DFT results

[DD-r2SCANH with spin-orbit coupling] β-NbON: calculated E_gap = 2.72 eV [experimental value: NbON (P21/c): band gap = 2.1 eV (film)]
[r2SCAN] Ca₃Ni₄Si₄ (101) in Immm, no. 71, spin-restricted: γ_surf = 1.20 J/m2